Computed values

CdZn3S3Se [R3m]
functional: PET-OMAD-S (machine-learned potential)
average volume per atom: 21.3 Å³ per atom

Li2VAlO4 [Pmmn]
functional: PET-OMat-S (machine-learned potential)
average volume per atom: 10.2 Å³ per atom

PtAg [P-6m2]
functional: EAM (force field)
average volume per atom: 15.5 Å³ per atom

Pb2Be2MgS5 [C2/m]
functional: PBE
average volume per atom: 24.6 Å³ per atom

quartz (SiO2) [P3_221]
functional: PET-MAD-S 1.6 (machine-learned potential)
average volume per atom: 12.6 Å³ per atom
experiment: volume = 12.56 Å³/atom (diffraction)

InGa2PAs2 [Imm2]
functional: PBEsol
average volume per atom: 23.5 Å³ per atom

Pd3Ni [C2/c]
functional: MACE-MPA-0 (machine-learned potential)
average volume per atom: 14.4 Å³ per atom

MoSSe [Imm2]
functional: PBE+D3(BJ)
average volume per atom: 18.5 Å³ per atom